DFT results

Within GGA-PBEsol, Ga<sub>3</sub>InO<sub>6</sub> (P1) is found to have a volume per atom of 11.6 Å3/atom.

Within HSE06, a 2D slab of 2H-WSSe (P6<sub>3</sub>mc) (1 layer) is found to have a calculated direct band gap of 2.185 eV. When WSSe (alloy, P63/mmc) is measured, the optical gap is 1.77 eV (1 layer, micro-photoluminescence peak).

CdSnSiGeO7 (P1) was studied in MACE-MPA-0 (machine-learned potential), where its volume per atom equals 12.9 Å3/atom.

vanadium trifluoride (VF<sub>3</sub>) (R-3c) was studied in GGA-PBEsol, where its density of electronic states g(E) within roughly 0.4 eV on either side of the Fermi level equals 0.632 states/eV per atom, its spin polarisation in the vicinity of the Fermi level equals 100 % and its largest on-site spin moment equals 1.876 μB.

Within SevenNet-l3i5 (machine-learned potential), B<sub>2</sub>NP (R3m) (remark: doubtful: it relaxed to a cell whose proportions differ from the given one's by over 8%) is found to have a ΔE<sub>f</sub> of -0.32 eV atom⁻¹.

Within optB88-vdW, a neutral B interstitial in δ-AuSn (P6<sub>3</sub>/mmc) (32-atom cell) is found to have a density of electronic states g(E) within roughly 0.4 eV on either side of the Fermi level of 0.377 states/eV per atom.

Within GGA-PBEsol, a TiWCN(11-20) slab (P3m1) (8.6 Å film) (remark: doubtful: it includes the strain energy of another functional's geometry) is found to have a surface energy per unit area of 3.46 J/m².

Within PBEsol+D3(BJ), a 2D slab of Bi<sub>2</sub>O<sub>2</sub>ClBr (P2<sub>1</sub>/m) (2 layers) is found to have a CBM depth below vacuum of 4.87 eV.